Crystal; Space group; Case; Functional; Remark; Result; lab value
tetragonal RaAuTeF; P4/nmm; -; DFT-PBEsol; -; lowest q = 0 optical phonon frequency ν_opt (minus sign if imaginary) -47.70 cm⁻¹; -
tetragonal rubidium lead iodide; I4/mcm; -; TASK; -; electron band mass 0.22 m_e; -
Ca2Rh2Mg; Immm; -; r2SCAN+SOC; -; formation energy from the elements -0.42 eV atom⁻¹; -
Ir2RhAl3; Cmmm; +1% biaxial strain in the (001) plane; DFT-HSE06; without LO-TO splitting; top zone-centre optical mode 364 cm⁻¹; -
Ga2Al2PSbAs2; Fmm2; -; DFT-PBEsol; doubtful; "mean high-frequency relative permittivity 12.03; directionally averaged long-wavelength refractive index 3.469"; -
orthorhombic Al2Ga2AsSb3; Pmm2; -; DFT-HSE06; -; "density ρ 4.783 g/cc; mean nearest-neighbour (NN) spacing 2.572 Å; cell length a 4.272 Å; unit cell dimension b 8.553 Å; lattice parameter c 6.021 Å; Ga–neighbour distance averaged over the 4 closest atoms 2.614 Å"; -
monoclinic CsIS2O; Cm; -; DFT-PBEsol; doubtful; static relative permittivity 11.4; -
AlBAs2; P-4m2; -1.6% uniaxial strain along [001]; DFT-r2SCAN; -; "cell length a 3.677 Å; lattice parameter c 5.330 Å; density ρ 4.324 g/cc; mean nearest-neighbour (NN) spacing 2.219 Å; min. B–1NN distance 2.162 Å; d_max from B to its first coordination shell 2.162 Å"; -
BaZnGa; Imm2; on the lattice of SrZnGa; DFT-HSE06; -; computed energy gap 0.00 eV; -
Sc6Pt4AlGa; C2/m; -; optB88-vdW; -; electronic DOS in a window of about ±0.4 eV centered on the Fermi energy 0.608 states/eV per atom; -
trigonal KMgTeI; P3m1; -; PET-OMAD-S (machine-learned potential); -; "C44 4.78 GPa; Hill-averaged Poisson ratio 0.342; longitudinal acoustic velocity (polycrystalline average) 2.947 km/s; isotropic aggregate VS 1.445 km/s; θD from elastic constants 144.7 K"; -
tetragonal Ga2BiSb; P-4m2; -; optB88-vdW; -; mixing energy relative to GaSb and GaBi in the F-43m structure 6.921 meV per atom; -
c-boron nitride; -; +2.4% strain applied along the [001] axis; DFT-PBEsol; -; "total energy per atom referenced to zero strain 7.169 meV per atom; axial stress under uniaxial loading (tensile positive) 17.47 GPa"; -
trigonal CsYHgBr6; P312; -; HISS; -; computed direct band gap 3.828 eV; -
orthorhombic MoCo2; Cmcm; P = 5 GPa; mBEEF; -; electronic DOS in a window of about ±0.2 eV centered on the Fermi energy 0.953 states/eV per atom; -
TaVMn4Ga2; I4/mmm; -; DFT-PBEsol; doubtful; lowest q = 0 optical phonon frequency ν_opt (minus sign if imaginary) 122.3 cm⁻¹; -
rock-salt yttrium nitride; -; -3% strain applied along the [001] axis; HISS; -; mean atomic volume 14.2 Å³ per atom; unstrained YN (Fm-3m): volume = 14.65 Å³/atom (diffraction)
SrNiSn2Ge; I4mm; -; PBEsol+DMFT; -; "largest lasting magnetic moment of any d shell in the paramagnetic regime 0.023 Bohr magnetons; maximum equal-time d-shell moment 0.943 Bohr magnetons; quasiparticle mass enhancement factor m*/mb 1.069"; -
rhombohedral SnIn2Se4; R-3m; -; rVV10; -; formation energy from the elements -0.46 eV atom⁻¹; -
tetragonal B3N2As; I-4m2; -2.4% strain applied along the [001] axis; PBEsol on HSE06 bands with spin–orbit coupling; -; "isotropically averaged electron mobility μe at 300 K 579.4 cm2/V·s; μn (∥ stress, 300 K) 128.4 cm2/V·s; electron mobility μe at 300 K averaged over directions normal to the stress axis 804.9 cm2/V·s; directionally averaged hole mobility at 300 K 261.9 cm2/V·s; longitudinal hole mobility μh (along the stress, T = 300 K) 144.0 cm2/V·s; mean hole mobility transverse to the applied stress at 300 K 320.8 cm2/V·s"; -
tetragonal KBaSb; P4/nmm; -; MVS; doubtful; hole effective mass (harmonic mean over directions) 1.232 m_e; -
monoclinic TiSiC2; Cm; -; PET-OMAD-S (machine-learned potential); -; formation energy from the elements -0.07 eV atom⁻¹; -
monoclinic Pb2SiGe5; Cm; -; DFT-r2SCAN; -; mean atomic volume 26.6 Å³ per atom; -
Sn2InN; R3m; -; DFT-HSE06; without LO-TO splitting; top zone-centre optical mode 375 cm⁻¹; -
B3 beryllium selenide; -; P = 5 GPa; SOGGA11; -; mean atomic volume 16.1 Å³ per atom; -
Mg3ZnSi2O8; Cm; +2% uniaxial strain along [001]; DFT-HSE06; -; "computed direct band gap 5.641 eV; total energy per atom referenced to zero strain 3.264 meV per atom; axial stress under uniaxial loading (tensile positive) 5.915 GPa"; -
rhombohedral BaCdS2O8; R-3; using the BaMgS2O8 cell parameters; DD-r2SCANH; -; computed direct band gap 9.178 eV; -
trigonal W2TiCuAl8; P312; -; EAM (force field); doubtful: it relaxed to a cell whose proportions differ from the given one's by over 8%; bulk modulus 83 GPa; -
tetragonal AgCu2InSe4; I-42m; -; r2SCAN+SOC; -; electronic DOS in a window of about ±0.2 eV centered on the Fermi energy 0.675 states/eV per atom; -
t-hafnium oxide; -; -; DFT-r2SCAN; without LO-TO splitting; top zone-centre optical mode 688 cm⁻¹; HfO2 (P21/c): highest zone-centre phonon = 773 cm⁻¹ (Raman scattering)
orthorhombic NbWSnP; Imm2; -; PET-OMat-S (machine-learned potential); -; mean atomic volume 18.2 Å³ per atom; -
cubic BeZn3S4; P-43m; +0.8% strain applied along the [001] axis; DFT-r2SCAN; without LO-TO splitting; top zone-centre optical mode 489 cm⁻¹; -